According to GAM, the (100) Cs1 S2 Se1 Ti1 surface (P-1, triclinic) (thickness t = 10.8 Å) has a VBM depth below vacuum of 4.83 eV.
According to TASK, a neutral Cl vacancy in a sheet of AsSeCl (36-atom cell) has a M_tot per cell of 1 μ_B and a largest local spin magnetic moment μ_spin of 0.117 μ_B.
According to r2SCAN+D3(BJ), the (010) β-RbCO2 surface (thickness t = 5.6 Å) has a calculated E_gap of 0.00 eV.
At the PBEsol level, the (10-10) surface of BaCu2Si (P63/mmc) (3.6 Å film) shows an E_surf of 1.21 J/m².
At the LDA level, the neutral Ge self-interstitial (Ge(i)) in Co3 Ge8 Ni1 (C2, monoclinic) (36-atom simulation cell) shows a density of states N(E) averaged over approximately EF ± 0.4 eV of 0.360 states/eV per atom.
At the LDA level, a Sb dopant on a Cu site (Sb(Cu)) in B1 Cu1 S2 (I-42d, tetragonal) (site fraction 1/8) shows a calculated max. energy gap near EF of 0.348 eV and a calculated energy gap between occupied and unoccupied states of 0.120 eV. Measurements on undoped B1 Cu1 S2 (I-42d) find a band gap of 3.61 eV (powder, UV-Vis diffuse reflectance).
According to LDA, a neutral vacant S site (Va(S)) (site 3 of 3) in Cd6 Hg1 S3 Te4 (R3m, rhombohedral) (supercell size: 42 atoms, reference: pure elements) (remark: doubtful: it includes the strain energy of another functional's geometry) has an E_f of 3.23 eV.
At the HSE06 level, the (110) F6 Ta1 Tl1 surface (Fm-3m, cubic) (thickness t = 10.0 Å) shows an EA of 3.07 eV.
At the vdW-DF2 level, a neutral vacant Sb site (Va(Sb)) in Ag1 Sb1 Se3 (C2/m, monoclinic) (supercell size: 30 atoms, reference: pure elements) (remark: doubtful: it includes the strain energy of another functional's geometry) shows an E_f of 1.24 eV.
At the PET-OMat-S (machine-learned potential) level, a neutral Ga vacancy in Fe7Ga (I4/mmm) (32-atom cell, Ga-rich) shows an E_f of 2.52 eV.
According to PBEsol, Ag1 Al1 (Fmm2, orthorhombic) (remark: doubtful: it relaxed to a cell whose proportions differ from the given one's by over 8%) has a density of states N(E) averaged over approximately EF ± 0.4 eV of 0.348 states/eV per atom.
According to rMS-RPBEl, a Te dopant on a Se site (Te(Se)) (site 5 of 5) in Hf1 Pt2 S1 Se5 (P3m1, trigonal) (site fraction 1/20) (remark: doubtful: it includes the strain energy of another functional's geometry) has a substitutional energy of 0.78 eV.
At the PBEsol level, MnB2 (P6/mmm) shows a unit-cell parameter a of 2.987 Å and a c-axis lattice parameter of 2.881 Å. As measured, it has a = 3.009, c = 3.037 Å (hexagonal).
At the r2SCAN+rVV10 level, the (010) In3 Ni5 Sn2 surface (Cmcm, orthorhombic) (thickness t = 12.7 Å) shows a calculated E_gap of 0.00 eV.
At the PBEsol level, Ta substituting for Ti (next to 8 Ru) in Ti3Nb2Ru6Al (Pmm2) (1 in 6) (remark: doubtful: the average over energy may be far from the value at the Fermi level itself, and can even change the other way) shows a density of states N(E) averaged over approximately EF ± 0.4 eV of 0.661 states/eV per atom.
At the r2SCAN+D3(BJ) level, the (110) Ba1 O3 Sn2 surface (C2/c, monoclinic) (thickness t = 15.0 Å) shows an E_surf of 0.58 J/m².